DFT results

cubic perovskite TiBaO3 (ε_biax = -1.2% in the (001) plane) was studied in PBE, where its mean atomic volume equals 12.9 Å³ per atom. When unstrained TiBaO3 (Pm-3m) is measured, the volume is 12.87 Å³/atom (diffraction). 8H-ZnS was studied in r2SCAN, where its mean atomic volume equals 19.6 Å³ per atom. Measurements on it find a volume of 19.71 Å³/atom (8-layer polytype, diffraction).